First-principles data

[r2SCAN meta-GGA] PbSn2O6 (space group P42/mnm): E_f = -1.56 eV/atom
[r2SCAN meta-GGA] AgCd3(0001) slab (space group No. 194): work function Φ = 4.29 eV
[r2SCAN meta-GGA] Ni2Cu4Ga6Al3(109) slab (space group No. 123), nonmagnetic calculation: surface energy per unit area = 1.17 J/m2
[r2SCAN meta-GGA] MgSnP2 (space group P-4m2): G = 30 GPa, Young's modulus = 78 GPa
[r2SCAN meta-GGA] CsCl-type YRh: density ρ = 7.98 g cm⁻³, E_hull (compound itself excluded from the hull) = -81 meV per atom, cohesive energy = 5.65 eV/atom, electronic DOS g(EF) = 0.43 per eV per atom
[r2SCAN meta-GGA] ZrTiRu2Te2 (space group No. 115): magnetization M = 0.00 Bohr magnetons per atom
[r²SCAN+rVV10] KAu8Ga14 (space group No. 164), metal: K, role: anode: average voltage vs. K down to 0.05 V = 0.35 V, specific capacity for potassium down to 0.05 V = 132 mAh/g, volume change on K uptake down to 0.05 V = 106 %
[Ziman's formula (on r²SCAN's electron-phonon coupling, with PBEsol's spin-orbit correction)] CaMg5Au (space group Cmcm), spin-orbit: if heavy: temperature coefficient of the phonon-limited resistivity at room temperature (r2SCAN, with any spin-orbit correction) = 0.363 % per K
[r2SCAN meta-GGA] Re8OsIr (space group No. 38): TDDFT reflectance at 58.4 nm = 47.2 %, TDDFT reflectance at 30.4 nm = 0.45 %, TD-DFT optical penetration depth δp at λ = 58.4 nm = 3.9 nm, TD-DFT optical penetration depth δp at λ = 30.4 nm = 30.8 nm
[DD-r²SCANH] Be2SiO4 (space group No. 148): calculated band gap = 10.12 eV [expt.: band gap = 8.5 eV (single crystal, 300 K, estimate from VUV reflection and luminescence excitation spectra)]
[anisotropic Eliashberg theory in r²SCAN] Nb6SiSb (space group No. 210): anisotropic Eliashberg Tc (r2SCAN) = 8.6 K
[r²SCAN+rVV10] Zn3AsP (space group Pmm2): G = 37 GPa, Young's modulus = 96 GPa
[DFT-LDA] TaCr2(210) slab (space group No. 227), nonmagnetic calculation: surface energy per unit area = 3.77 J/m2
[linear response in r²SCAN] MoTc6C (space group No. 148), spin-orbit: if heavy: electron-phonon coupling constant λ = 1.61
[r2SCAN meta-GGA] GaN (space group Fm-3c): magnetization M = 0.00 Bohr magnetons per atom
[r²SCAN+U] BaCu2O2 (space group No. 141), temperature: 300: maximum directional κL at room temperature from the r2SCAN+U phonon Boltzmann transport equation = 3.22 W/m-K, average κL at room temperature without isotope scattering (r2SCAN+U, phonon BTE) = 2.99 W/m-K, Γ_4ph/Γ_total of heat-carrying phonons at room temperature (r2SCAN+U, BTE) = 14.4 %, thermal-conductivity-weighted median phonon mean free path Λ50 at room temperature (Boltzmann transport, r2SCAN with Hubbard U) = 12.3 nm, BTE-calculated LTC along the a axis at room temperature using r2SCAN+U = 3.22 W/m-K, lattice contribution to the thermal conductivity along b at room temperature (Peierls–Boltzmann equation, r2SCAN with a Hubbard U correction) = 3.22 W/m-K
[Meep, on r²SCAN] CaF2-type PtGa2: polarization extinction ratio (PER) of the wire grid at 365 nm = 25.7 dB, optical transmission through the wire-grid polarizer (WGP) at 365 nm = 65 %
[HSEsol] BaPbHf2S6 (space group P21/m): magnetization M = 0.00 Bohr magnetons per atom
[derived from Berry phases for the Born charges (r²SCAN+U)] CaMoO3 (space group Pnma): largest principal Born effective charge of Mo = 6.39 e
[r²SCAN+rVV10] InSnSiAs(10-11) slab (space group No. 160) (remark: may be polar): surface energy per unit area = 1.04 J/m2
[Ziman's formula (on r²SCAN's electron-phonon coupling, with PBEsol's spin-orbit correction)] RhIr3O8 (space group No. 65), spin-orbit: if heavy: temperature coefficient of the phonon-limited resistivity at room temperature (r2SCAN, with any spin-orbit correction) = 0.549 % per K
[DFT (PBEsol)] LiBa3Nb2O5(BO3)2F (space group No. 38) (remark: without LO-TO splitting): ω_max(Γ) = 1361 1/cm
[G0W0 from r²SCAN] LiCaN4 (space group P4/mmm): reduction in band dispersion at EF by G₀W₀ corrections to r²SCAN = 4 %, occupied bandwidth from G₀W₀ on top of r²SCAN = 2.46 eV, Z(EF) from r2SCAN-based G0W0 = 0.58
[r2SCAN meta-GGA] LuHfN2 (space group No. 123): density ρ = 12.92 g cm⁻³, E_hull (compound itself excluded from the hull) = 36 meV per atom, cohesive energy = 7.06 eV/atom, electronic DOS g(EF) = 0.19 per eV per atom
[DD-r²SCANH with spin-orbit coupling] Ga3Mo4Se10S (space group No. 150): offset of the lowest direct gap above the band gap computed with DD-r²SCANH = 0.27 eV
[r2SCAN meta-GGA] ordered NiGe0.5Si0.5 (space group No. 11): r2SCAN resistivity of a square wire of width 8 nm at room temperature, including any spin-orbit correction = 18.5 micro-ohm cm, Drude relaxation time at room temperature (r2SCAN, with any spin-orbit correction) = 17.1 fs, phonon contribution to the resistivity at 77 K from Ziman's formula with the r2SCAN functional and any spin-orbit coupling (SOC) correction = 1.36 micro-ohm cm, plasma frequency ωp (r²SCAN, with any spin-orbit correction) = 5.27 eV, temperature coefficient of the phonon-limited resistivity at room temperature (r2SCAN, with any spin-orbit correction) = 0.377 % per K, electrical resistivity anisotropy ratio (max/min) = 1.17
[r2SCAN meta-GGA] K2NaP (space group R3m): B0 = 13 GPa
[HSE06 hybrid DFT] MgS2 (space group No. 205): atomic volume = 18.9 A^3/atom
[Boltzmann equation in r²SCAN] CsPaO3 (space group No. 221), temperature: 300: r²SCAN-calculated mean κph at room temperature = 8.3 W/m-K, minimum over directions of the lattice thermal conductivity κl at room temperature from r2SCAN Boltzmann transport = 8.34 W/m-K, max/min LTC anisotropy at room temperature (DFT-r2SCAN + BTE) = 1.00, average phonon broadening relative to mode frequency at room temperature from the BTE with the r2SCAN functional = 2.60 %, fraction of the phonon thermal conductivity carried by interband tunneling at room temperature (r2SCAN BTE) = 3.44 %
[r²SCAN+rVV10] CoAsTe (space group No. 198): E_f = -0.23 eV/atom
[r2SCAN meta-GGA] Ta6O(13-2) slab (space group No. 15): surface energy per unit area = 2.33 J/m2
[r2SCAN meta-GGA] LiCu2VSe4 (space group No. 111): density ρ = 4.65 g cm⁻³, cohesive energy = 3.72 eV/atom